{"formula": "ordered LiGaSTe0.5Se0.5", "sg": "C2", "xc": "r²SCAN-L", "V/N [Å3/atom]": 22.7}
{"formula": "AgCuIn2Se4", "sg": "I-4", "xc": "r2SCAN meta-GGA", "V/N [Å3/atom]": 26.2}
{"formula": "Cu2TlAlTe4", "sg": "I-42m", "xc": "r²SCAN+D3(BJ)-ATM", "V/N [Å3/atom]": 28.9}
{"formula": "ScAsS4", "sg": "P-1", "xc": "r²SCAN+D3(BJ)-ATM", "V/N [Å3/atom]": 22.9}
{"formula": "HfPdAuIn", "sg": "Imm2", "xc": "HSE06 hybrid DFT", "V/N [Å3/atom]": 18.3}
{"formula": "BaAuCuGe2", "sg": "I-4m2", "xc": "DFT (PBEsol)", "V/N [Å3/atom]": 20.8}
{"formula": "KAg2SbSe4", "sg": "I-42m", "case": "+0.5% biaxial strain in the (100) plane", "xc": "MACE-MPA-0 (machine-learned potential)", "V/N [Å3/atom]": 30.2}
{"formula": "Sb2Al3P5", "sg": "I-4m2", "case": "at 3 GPa", "xc": "SCAN", "V/N [Å3/atom]": 22.4}
{"formula": "ordered Ga0.75Al0.25N", "sg": "P-43m", "case": "+1.6% uniaxial strain along [001]", "xc": "r2SCAN meta-GGA", "V/N [Å3/atom]": 11.2}
{"formula": "ScAgS2", "sg": "P-421m", "xc": "DFT (PBEsol)", "V/N [Å3/atom]": 18.5}
{"formula": "TaV2SiC4", "sg": "P3m1", "xc": "HSE06 hybrid DFT", "V/N [Å3/atom]": 11.6}
{"formula": "CdSn3O4", "sg": "Amm2", "case": "+1% biaxial strain in the (001) plane", "xc": "vdW-DF2", "V/N [Å3/atom]": 21.2}
{"formula": "ordered Ta0.5Nb0.5W2", "sg": "Cmm2", "xc": "r2SCAN meta-GGA", "V/N [Å3/atom]": 16.5}
{"formula": "Cu2GaBSe4", "sg": "I-4", "xc": "PET-OMAD-S (machine-learned potential)", "V/N [Å3/atom]": 18.9}
{"formula": "Ba2TiS2Te2", "sg": "I4/mmm", "xc": "SevenNet-l3i5 (machine-learned potential)", "V/N [Å3/atom]": 30.1}
{"formula": "Ti2CN", "sg": "Pmma", "xc": "r2SCAN meta-GGA", "V/N [Å3/atom]": 9.8}
{"formula": "ordered Cs0.5Na0.5MgAs", "sg": "P4mm", "xc": "DFT (PBEsol)", "V/N [Å3/atom]": 28.3}
{"formula": "KYLuF7", "sg": "Amm2", "xc": "r2SCAN meta-GGA", "V/N [Å3/atom]": 16.5}
{"formula": "Li3Pb", "sg": "Fm-3m", "case": "at 3 GPa", "experimental value": "Li3Pb (Fm-3m) at ambient pressure: volume 18.69 Å³/atom (diffraction)", "xc": "r2SCAN meta-GGA", "V/N [Å3/atom]": 16.9}
{"formula": "FrAuS", "sg": "Cmcm", "xc": "r²SCAN+D3(BJ)-ATM", "V/N [Å3/atom]": 38.3}
{"formula": "Co4AlIn2Ge", "sg": "Pmmm", "case": "+4.5% biaxial strain in the (001) plane", "xc": "r²SCAN+rVV10", "V/N [Å3/atom]": 14.0}
{"formula": "AgAuCd2Ga2Te6", "sg": "P1", "xc": "MACE-MPA-0 (machine-learned potential)", "V/N [Å3/atom]": 33.3}
{"formula": "Sc2CuAl", "sg": "Amm2", "xc": "vdW-DF3-opt2", "V/N [Å3/atom]": 18.6}
{"formula": "BaAuAgGe2", "sg": "I-4m2", "xc": "r2SCAN meta-GGA", "V/N [Å3/atom]": 22.8}